- Mg₂Zn₃Se₃TeS (Cm): r2SCAN largest normal-mode wavenumber at the simulation cell's Brillouin-zone center 339.7 cm⁻¹, E_mix (ref. Mg₂Zn₃Se₃Te₂ and Mg₂Zn₃Se₃S₂, both Cm) 19.60 meV/atom
- Al2Se3 (R-3c): PBEsol+SOC computed E_g (direct) 1.201 eV [observed: Al2Se3 (wurtzite, P63mc): band gap = 3.1 eV (298 K)]
- InScO₂ (R3̄m): LDA lowest optical-branch frequency at the BZ center (negative for an imaginary mode) 95.69 cm⁻¹
- V₅TaIr₂ (P4̄m2): TM (remark: doubtful: the cell isn't fully relaxed) DOS within ~0.2 eV of E_F 0.614 states/eV per atom
- Nb₄Mo (I4/m): HSEsol DOS within ~0.2 eV of E_F 0.936 states/eV per atom
- Cl (P21/c), at 4.5 GPa: r2SCAN+D3(BJ) average volume per atom 22 Å3/atom [observed: Cl (Cmce) at ambient pressure: volume = 28.86 Å³/atom (113 K, diffraction)]
- Li₂SnGeS₄ (I4̄2m): PBEsol lowest optical-branch frequency at the BZ center (negative for an imaginary mode) -64.93 cm⁻¹, direction-averaged optical dielectric constant 9.222, isotropically averaged refractive index n(λ → ∞) 3.037
- BaAu2Si2 (I4/mmm): vdW-DF2 lowest optical-branch frequency at the BZ center (negative for an imaginary mode) 41.76 cm⁻¹